Computed values

* trigonal AgHg2Cu3 (space group P-3m1): HSE06 hybrid DFT (remark: without LO-TO splitting) maximum zone-center phonon frequency (no LO-TO splitting) 160 cm-1
* cubic LiNi4Sb (space group F-43m): GGA-PBEsol (remark: without LO-TO splitting) maximum zone-center phonon frequency (no LO-TO splitting) 381 cm-1
* Ba2Ir (space group P63mc): HSE12 (remark: without LO-TO splitting) maximum zone-center phonon frequency (no LO-TO splitting) 108 cm-1
* delta-tungsten mononitride, +2% (10-10) biaxial strain: GGA-PBEsol (remark: without LO-TO splitting) maximum zone-center phonon frequency (no LO-TO splitting) 452 cm-1
* hexagonal dihafnium sulfide (Hf2S) (space group P6_3/mmc): HSE06 hybrid DFT (remark: without LO-TO splitting) maximum zone-center phonon frequency (no LO-TO splitting) 326 cm-1
* monoclinic CaLaAgSe3 (space group P2_1/m): r2SCAN meta-GGA (remark: without LO-TO splitting) maximum zone-center phonon frequency (no LO-TO splitting) 214 cm-1
* orthorhombic nickel monosilicide (NiSi) (space group Pmmn): r2SCAN meta-GGA (remark: without LO-TO splitting) maximum zone-center phonon frequency (no LO-TO splitting) 364 cm-1 [experimental value: NiSi (Pnma): highest zone-centre phonon = 398 cm⁻¹ (film, Raman scattering at room temperature)]
* LiNbIrGa (space group F-43m): PET-MAD-S 1.6+D3(BJ) (machine-learned potential) (remark: without LO-TO splitting) maximum zone-center phonon frequency (no LO-TO splitting) 397 cm-1